## CrCs<sub>2</sub>F<sub>4</sub> (C2/m, No. 12)
r²SCAN+U results
net moment: 0.0 μB per atom

## Br<sub>5</sub>In<sub>4</sub>Na (Amm2, No. 38)
the Wannier-Mott model (on r²SCAN's masses and permittivity) results
remark: by the Wannier-Mott model
calculated binding energy of the exciton that the optical gap counts: 0.08 eV

## K3PbSb3 (Cm)
r²SCAN+rVV10 results
energy of formation: -0.5 eV per atom

## cubic Na<sub>3</sub>Sb (Fm-3m, No. 225)
PBE results
energy of formation: -0.4 eV per atom
experiment: Na3Sb (P63/mmc): formation enthalpy -200 kJ/mol (298 K, thermochemical tables)

## SbSiZr (P4/nmm, No. 129), compare: mixture
PBE against the same mixture results
energy in PBE above the mixture of its competing phases: 32 meV per atom

## AsCrO<sub>3</sub> (Pnma, No. 62)
PBE results
net moment: 0.0 μB per atom

## rock-salt BaO
DD-r²SCANH with spin-orbit coupling results
excess of the least direct gap over the band gap by DD-r2SCANH: 0.00 eV

## Tl2HgZnF6 (R-3)
HSE06 results
calculated least direct gap: 4.68 eV
density: 7.98 g/cm³
energy above competing phases: 10 meV/atom

## ClCr (Cmcm, No. 63)
r²SCAN+U results
largest atomic moment: 3.96 μB
magnetisation: 0.00 T
lead of parallel spins over the best other order: -84.9 meV per magnetic atom

## CoIn<sub>7</sub>Ni<sub>14</sub> (Amm2, No. 38), compare: mixture
PBEsol results
band gap in PBEsol: 0.00 eV

## BEu<sub>2</sub>O<sub>4</sub>Rb (C2/c, No. 15)
PBE results
volume: 16 Å³ per atom

## CsPt<sub>2</sub>Se<sub>3</sub> (R-3m, No. 166)
PBE results
calculated least direct gap: 1.03 eV

## Al<sub>2</sub>BaSe<sub>4</sub> (P4/nbm, No. 125)
HSEsol results
calculated band gap: 3.8 eV

## LiLuO<sub>2</sub> (P2<sub>1</sub>/c, No. 14), compare: structure
RPBE results
band gap in RPBE: 4.19 eV

## ThNiP (I41md)
r²SCAN results
net moment: 0.0 μB per atom

## Li2CuBN2 (P42/mnm)
r²SCAN results
net moment: 0.0 μB per atom

## BeCu<sub>2</sub>SiTe<sub>4</sub> (I-42m, No. 121)
r²SCAN results
density: 5.58 g/cm³
energy above competing phases: 32 meV/atom
cohesive energy: 3.35 eV/atom

## Zn3Fe2O6 (R3m)
r²SCAN+U results
largest atomic moment: 4.06 μB
magnetisation: 0.00 T
lead of parallel spins over the best other order: -140 meV per magnetic atom

## Be<sub>4</sub>CaO<sub>5</sub> (C2, No. 5)
r²SCANh results
net moment: 0.0 μB per atom

## CdCl<sub>3</sub>K (Pnma, No. 62)
r²SCAN results
net moment: 0.0 μB per atom

## Dy2CoCrO6 (P21/c)
r²SCAN results
density: 8.37 g/cm³

## C<sub>2</sub>S<sub>4</sub>Sc<sub>3</sub>Zr<sub>3</sub> (P-6m2, No. 187)
r²SCAN results
remark: the magnetic order is undecided
largest atomic moment: 0.34 μB
magnetisation: 0.05 T
size of the spin polarisation at Fermi level: 7 %
lead of parallel spins over the best other order: 0.4 meV per magnetic atom

## F<sub>6</sub>MnNi (R-3, No. 148)
HSE06 results
calculated least direct gap: 3.74 eV

## As<sub>5</sub>Ni<sub>3</sub>Si (P2/m, No. 10)
r²SCAN results
net moment: 0.0 μB per atom